Computed values

Q: What does PET-OMAD-S (machine-learned potential) give for ordered GeS0.8Se0.2 [I4/mmm, no. 139]?
A: The cell volume per atom is 19.5 Å³/atom.

Q: What does LDA give for KNaMg2As2 [P4mm, no. 99]?
A: The cell volume per atom is 23.6 Å³/atom.

Task: estimate the PBEsol+D3(BJ) result for LaAgMg5 [P4/mmm, no. 123].
Answer: cell volume per atom 23.6 Å³/atom

Task: estimate the r2SCAN result for Ba3BeN2O [P4/mmm].
Answer: cell volume per atom 20.7 Å³/atom

Task: estimate the r2SCAN-L result for Rb2KAu3As2 [R-3m, no. 166] (at 2 GPa).
Answer: cell volume per atom 27.9 Å³/atom

Task: estimate the MS0 result for RbKNa2S2 [P4mm, no. 99].
Answer: cell volume per atom 26.7 Å³/atom

Task: estimate the LDA result for SiCl4 [I-42m, no. 121].
Answer: cell volume per atom 24.8 Å³/atom

Task: estimate the MACE-MPA-0 (machine-learned potential) result for CaPtSn [P4/nmm, no. 129].
Answer: cell volume per atom 25.1 Å³/atom

Task: estimate the HSE06+D3 result for BaZnAsI [R-3m, no. 166].
Answer: cell volume per atom 32.7 Å³/atom

Q: What does LDA give for Pd2Si3 [P63/mmc] (+2.4% uniaxial strain along [0001])?
A: The cell volume per atom is 15.4 Å³/atom.

Task: estimate the WC result for MoRu2Ni [P-6m2, no. 187].
Answer: cell volume per atom 13.3 Å³/atom

Q: What does HSE06 give for Pd3Si2 [R-3m, no. 166]?
A: The cell volume per atom is 14.3 Å³/atom.

Task: estimate the PBEsol result for GdB6 [Pm-3m].
Answer: cell volume per atom 9.8 Å³/atom
In experiments on it, the volume is 9.93 Å³/atom (diffraction).

Q: What does HSE06 give for La2NiZnC [P4/mmm, no. 123]?
A: The cell volume per atom is 21.2 Å³/atom.

Q: What does rVV10 give for ScSb3SeTe5 [Pm, no. 6]?
A: The cell volume per atom is 32.6 Å³/atom.

Task: estimate the HSE06 result for In3AlAs2Sb2 [Cmm2, no. 35] (under uniaxial strain of +1% in the [010] direction).
Answer: cell volume per atom 30.3 Å³/atom

Q: What does r2SCAN+rVV10 give for CaIrMnSi2 [I-4m2, no. 119]?
A: The cell volume per atom is 16.4 Å³/atom.

Q: What does HSE06 give for KIn2 [Imma]?
A: The cell volume per atom is 32.4 Å³/atom.

Q: What does MACE-MPA-0 (machine-learned potential) give for ordered Cd0.5Mg0.5Te [Pmm2, no. 25]?
A: The cell volume per atom is 35.7 Å³/atom.

Q: What does rev-vdW-DF2 give for antimonselite (Sb2Se3)?
A: The cell volume per atom is 28.5 Å³/atom.
In experiments on Sb2Se3 (Pnma), the volume is 27.09 Å³/atom (diffraction).

Task: estimate the PET-OMat-S (machine-learned potential) result for KRbCrH5 [Pmmm, no. 47] (remark: not the ground state).
Answer: cell volume per atom 17.3 Å³/atom

Task: estimate the HSE06 result for TaNb2Sb3 [Imm2, no. 44] (at 6 GPa).
Answer: cell volume per atom 20.0 Å³/atom

Task: estimate the PET-OMAD-S (machine-learned potential) result for BaSrMg4 [F-43m].
Answer: cell volume per atom 31.6 Å³/atom

Q: What does PET-OMat-S (machine-learned potential) give for BaZnGa [Imm2, no. 44]?
A: The cell volume per atom is 27.0 Å³/atom.